Simulation summary

- Ba2HgAsSb in P21/m: hybrid DFT (HSE06) calculated lowest direct band-gap energy E_dir 0.749 eV, hole conductivity effective mass (directional harmonic mean) 0.152 m₀
- CoPd in R-3m: hybrid DFT (HSE06) (remark: doubtful: it includes the strain energy of another functional's geometry) E_f -0.09 eV per atom
- MgBeSi2As3P in P1: PET-OMAD-S (machine-learned potential) cell volume per atom 20.4 A^3/atom
- alpha-copper(II) orthovanadate in P-1, ruthenium-for-vanadium substitution (Ru(V)), site fraction 1/4: vdW-DF total magnetization of the cell 0.982 μ_B, highest spin magnetic moment among all atomic sites 0.475 μ_B
- AlSeAt in C2/m, neutral interstitial astatine (At(i)), 36-atom host supercell: HSE06+D3(BJ) (remark: doubtful) calculated widest gap in the density of states around E_F 0.863 eV, calculated E_gap (HOMO-LUMO) 0.863 eV
- LaTiNO2 in P1, arsenic-for-oxygen substitution (As(O)) (site 6 of 8), As doping level: 6.25%: DFT (r2SCAN) a-axis lattice constant 5.709 Å, b 5.678 Å, unit cell dimension c 7.938 Å, mean dopant–neighbour distance over the 2 closest atoms 2.358 Å, per-atom volume change ΔV/V_0 4.419 %
- HgSnBi2 in R-3m: DFT-PBEsol bulk elastic modulus 55 GPa
- Ti7TaC4 in R3m, zirconium-for-tantalum substitution (Zr(Ta)), site fraction 1/4: DFT (r2SCAN) a-axis lattice constant 6.135 Å, unit cell dimension c 14.96 Å, mean dopant–neighbour distance over the 3 closest atoms 2.246 Å, per-atom volume change ΔV/V_0 0.903 %
- InGaPAs in P2, Pb substituting for In (site 1 of 2), 1 in 6: DFT-PBEsol (remark: doubtful) substitution energy 1.29 eV
- Pb5S3Te2 in R-3m, (010) surface, 4.3 Å film: hybrid DFT (HSE06) calculated lowest direct band-gap energy E_dir 1.942 eV
- Ba2MnS3 in Pnma: HISS (remark: not the ground state) calculated widest gap in the density of states around E_F 3.011 eV, calculated E_gap (HOMO-LUMO) 3.011 eV, highest spin magnetic moment among all atomic sites 4.482 μ_B [lab value: ordered moment 3.38 μB (orthorhombic Pnma, single crystal, for Mn, 4 K, single-crystal neutron diffraction)]
- NbFeB4 in P6/mmm, neutral O interstitial, 24-atom cell: DFT (LDA) density of electronic states g(E) within roughly 0.4 eV on either side of the Fermi level 0.374 states/eV per atom
- Ga3Al2P4Sb in R3m: HISS calculated band-gap energy 0.87 eV
- SrCa3O4 in Pm-3m, yttrium-for-strontium substitution (Y(Sr)), site fraction 1/8: DFT (r2SCAN) calculated widest gap in the density of states around E_F 3.852 eV, calculated E_gap (HOMO-LUMO) 0.000 eV
- LiBeAs(11-20) slab in P63mc, slab thickness = 3.8 Å: EV93 CBM depth below vacuum 2.40 eV
- In7GaP3As5 in P1, neutral phosphorus-on-arsenic antisite (P(As)) (site 4 of 5), 32-atom supercell, referenced to the pure elements: AM05 (remark: doubtful: it includes the strain energy of another functional's geometry) formation energy E_f 0.01 eV
- Zn4S3Te in R3m: hybrid DFT (HSE06) calculated widest gap in the density of states around E_F 1.123 eV, calculated E_gap (HOMO-LUMO) 1.123 eV
- Pd2Ni3GeSi3 in Amm2, neutral vacancy on the germanium sublattice (V(Ge)), 36-atom supercell, referenced to the pure elements: DFT (r2SCAN) formation energy E_f -0.73 eV
- IrAg2CuAl4(11-20) slab in P3m1, slab thickness = 10.5 Å: PET-OMat-S (machine-learned potential) (remark: doubtful: the cells may differ in a second way, such as a distortion that only some of them made, so their differences needn't come from the stated change) surface energy σ 1.15 J m⁻²
- CuPt4Pd3 in Fmmm: DFT-PBEsol crystallographic density D_x 16.79 g/cm^3, mean distance to the closest neighbouring atom 2.707 Å, mean interatomic distance between copper and its 12 nearest neighbouring atoms 2.709 Å
- Ga7Al3 in C2/m: DFT-PBEsol density of electronic states g(E) within roughly 0.2 eV on either side of the Fermi level 0.372 states/eV per atom
- Sr2Pt6BP in R-3m, neutral vacancy on the strontium sublattice (V(Sr)), 30-atom host supercell: DFT (LDA) density of electronic states g(E) within roughly 0.4 eV on either side of the Fermi level 0.348 states/eV per atom
- BaIn3Bi, (100) film, about 7 Å thick, with Al for the outermost In: DFT (r2SCAN) work function φ 3.52 eV
- Mg2TeO5 in C2/c, neutral magnesium-on-tellurium antisite (Mg(Te)), 48-atom host supercell: DFT-PBEsol total magnetization of the cell 4 μ_B, highest spin magnetic moment among all atomic sites 0.687 μ_B